Simulation summary

With r²SCAN, we obtain for HfO8TiW2 (Cmmm, orthorhombic) (lattice parameters set to HfZr2TiO8 values) a density of states within about 0.4 eV of the Fermi energy of 0.485 states/eV per atom.
Experimentally, unstrained GaN (P63mc) has a volume of 11.52 Å³/atom (diffraction). With r²SCAN, we obtain for zinc blende GaN ((110) plane strained biaxially by +3%) a volume per atom of 12.0 Å3/atom.
Calculations on Sr7CaAs4 (C2/m) with PET-OMat-S (machine-learned potential) yield a volume per atom of 32.8 Å3/atom.
With MACE-MPA-0 (machine-learned potential), we obtain for Ag2BeO4Si (I-4, tetragonal) an isotropic shear modulus μ (Hill approximation) of 38.04 GPa, an E_VRH of 102.9 GPa, a C11 of 181.6 GPa, a C12 of 90.63 GPa, a C13 of 94.73 GPa and a C33 of 137.3 GPa.
With DD-r²SCANH, we obtain for Li2ReBr4Cl2 (P-1) (remark: not the ground state) a max. atomic spin moment ms of 2.199 μ_B.
Calculations on GaPdZr (P-6m2, hexagonal) with HSE06 yield a calculated VBM–CBM gap of 0.00 eV.
Calculations on Br6LuRbZn (P312, trigonal) with PBEsol yield a harmonic mean of the directional hole effective masses of 1.569 mₑ, an isotropic shear modulus μ (Hill approximation) of 5.65 GPa, an E_VRH of 15.00 GPa, a C11 of 30.61 GPa and a C12 of 14.49 GPa.
With AM05, we obtain for CsLi2RbSe2 (P4mm, tetragonal) a harmonic mean of the directional hole effective masses of 0.914 mₑ.
As measured, HfO2 (phase not stated) has a band gap of 5.8 eV (approximate value). With HSE06, we obtain for HfO2 (Pmn21) a calculated VBM–CBM gap of 5.38 eV.
With LDA, we obtain for AgBaGe2Si (I4mm, tetragonal) a formation energy per atom of -0.38 eV per atom.
Calculations on AlN6Sc5 (Pmmm, orthorhombic) with r²SCAN yield a volume per atom of 11.0 Å3/atom.
Calculations on Be3Se5TeZn3 (P3m1, trigonal) with PBEsol yield a harmonic mean of the directional hole effective masses of 0.361 mₑ, an isotropic shear modulus μ (Hill approximation) of 35.96 GPa, an E_VRH of 91.68 GPa, a C11 of 119.4 GPa and a C12 of 42.51 GPa.
Calculations on NbO4Sc (Pnc2, orthorhombic) with PET-OMAD-S (machine-learned potential) yield an isotropic shear modulus μ (Hill approximation) of 64.08 GPa, an E_VRH of 169.1 GPa, a Poisson's ratio (Hill) of 0.319, an isotropic aggregate VP of 7.067 km s⁻¹, a speed of sound (shear waves, polycrystal) of 3.640 km s⁻¹ and a Debye temperature from elastic wave velocities of 536.9 K.
Calculations on GeSi7 (P-4m2) (+1.5% biaxial strain in the (001) plane) with Tersoff (force field) yield a ΔE vs. the undeformed cell of 3.982 meV per atom and an average in-plane normal stress (+ tensile, − compressive) of 2.072 GPa.
Calculations on AsRuTa (F-43m, cubic) with PBEsol (remark: doubtful) yield an average high-frequency dielectric constant of 20.01 and a mean long-wavelength refractive index of 4.473.
With B3PW91, we obtain for CsH4P2Rb (Pm, monoclinic) a calculated min. direct gap of 3.376 eV.
Calculations on GePtSi3V3 (P4mm, tetragonal) with r²SCAN yield a formation energy per atom of -0.14 eV per atom.
In the lab, unstrained PSi (Cmc21) shows a volume of 20.64 Å³/atom (293 K, diffraction). With LDA, we obtain for PSi (P-3m1, trigonal) ((0001) plane strained biaxially by +2%) a volume per atom of 19.2 Å3/atom.
With LDA, we obtain for La2Pt (I4/mcm) a density of states within about 0.2 eV of the Fermi energy of 1.123 states/eV per atom.
With PET-OMat-S (machine-learned potential), we obtain for ScTa2Zn6 (P6/mmm) a volume per atom of 16.0 Å3/atom.
With evGW@r²SCAN, we obtain for Rb2SnBrI3 (Immm) (on the lattice of Cs2SnBrI3) a calculated min. direct gap of 2.297 eV.
With SevenNet-l3i5 (machine-learned potential), we obtain for CdZn3S3Se (R3m) an incompressibility of 61 GPa.
Calculations on Mn3FeRh2 (P4/mmm) with OFR2 yield a volume per atom of 12.7 Å3/atom.
With optB88-vdW, we obtain for AlCa2F8 (C2/m, monoclinic) a calculated VBM–CBM gap of 0.00 eV.